Calculations on γ-MnS (P63mc) with r2SCAN and HSE06 yield a static dielectric constant of 7.6. Experimentally, it has a static permittivity of 8.2 (γ).
With r2SCAN meta-GGA, we obtain for BaSr4Au2O8 (No. 139) a static dielectric constant of 13.1.
With r2SCAN meta-GGA, we obtain for BaNd2BeO5 (No. 14) a static dielectric constant of 18.6.
Calculations on Ba2CaTe3 (No. 164) with r2SCAN and r2SCAN+rVV10 yield a static dielectric constant of 11.4.
Calculations on black ZnP2 with r2SCAN meta-GGA yield a static dielectric constant of 10.1. In experiments on it, the static permittivity is 9.1 (along a).
With r2SCAN meta-GGA, we obtain for beta-KSiH3 a static dielectric constant of 6.7.
With r2SCAN meta-GGA, we obtain for BaV2O6 (No. 12) a static dielectric constant of 14.0. In the lab, BaV2O6 (phase not stated) shows a static permittivity of 11.2 (ceramic, sintered at 550 C for 1 h).
Calculations on Tl2Ti4O9 (No. 12) with r2SCAN meta-GGA (remark: has imaginary modes) yield a static dielectric constant of 37.9.
Calculations on CaSn(SO4)3 (No. 161) with r2SCAN meta-GGA yield a static dielectric constant of 6.0.
Calculations on La2ScGaO6 (No. 14) with r2SCAN meta-GGA yield a static dielectric constant of 27.8.
With r2SCAN meta-GGA, we obtain for Mg30CdZnO32 (No. 123) a static dielectric constant of 10.6.
Calculations on CuPt2S4 (No. 10) with r2SCAN meta-GGA yield a static dielectric constant of 17.9.